KIrSe2 (R-3m) by GGA-PBEsol -> cell volume per atom 22.4 Å³/atom
monoclinic Sc2Pd2Ge (C2/c) by GGA-PBEsol -> cell volume per atom 17.2 Å³/atom
SrTa2O6 (P-31m) by r²SCAN -> cell volume per atom 14.5 Å³/atom; vs experiment: SrTa2O6 (Pnma): volume 13.12 Å³/atom (diffraction)
monoclinic PbMgSnSe3 (C2) by HSE06 -> cell volume per atom 25.9 Å³/atom
tetragonal Ni2CuAl (I-4m2) by EAM (force field) -> cell volume per atom 12.4 Å³/atom
AlIn2GaN4 (I-4) by r²SCAN -> cell volume per atom 13.0 Å³/atom
Ba4Mg4AlGa3 (I4mm) by GGA-PBEsol -> cell volume per atom 29.8 Å³/atom
monoclinic Pt2IBr2Cl3 (Cc) by r²SCAN -> cell volume per atom 28.0 Å³/atom
monoclinic Ba4Pd5Rh3Cd4 (Cm) by PET-OMat-S (machine-learned potential) -> cell volume per atom 26.5 Å³/atom
cubic PbAlO3 (Pm-3m) by r2SCAN-L -> cell volume per atom 10.9 Å³/atom
cubic Y4PoTe3 (Pm-3m) by PET-MAD-S 1.6 (machine-learned potential) -> cell volume per atom 29.8 Å³/atom
tetragonal K2MoOF5 (I4mm) by r²SCAN -> cell volume per atom 16.2 Å³/atom
tetragonal ReCr2O6 (P42/mnm) by SevenNet-0 (machine-learned potential) -> cell volume per atom 10.8 Å³/atom; vs experiment: volume 10.22 Å³/atom (diffraction)
tetragonal Y4ScAu5 (P4/mmm) by GGA-PBEsol -> cell volume per atom 21.7 Å³/atom
orthorhombic Sc6RuIr4 (Immm) by BEEF-vdW -> cell volume per atom 18.2 Å³/atom
cubic Ta6IrRh (Pm-3) by GGA-PBEsol -> cell volume per atom 16.7 Å³/atom
tetragonal YbAg2Si2 (I4/mmm) by GGA-PBEsol -> cell volume per atom 18.0 Å³/atom
orthorhombic ScInSe3 (Cmc21) by HSE06+D3 -> cell volume per atom 25.8 Å³/atom
trigonal Y4Ag4TeSe7 (P3m1) by r²SCAN -> cell volume per atom 24.7 Å³/atom
tetragonal WRhPt (I4mm) by PET-OMat-S (machine-learned potential) -> cell volume per atom 15.2 Å³/atom
monoclinic La4Ir4Zn3Pd (P2/m) by GGA-PBEsol -> cell volume per atom 18.6 Å³/atom
monoclinic Si3GeS4 (C2) by rev-vdW-DF2 -> cell volume per atom 24.4 Å³/atom
rhombohedral Na2LiMoO3F3 (R3) by LDA -> cell volume per atom 11.5 Å³/atom
monoclinic Ni2ZnSnPb3 (Cm) by HISS -> cell volume per atom 20.9 Å³/atom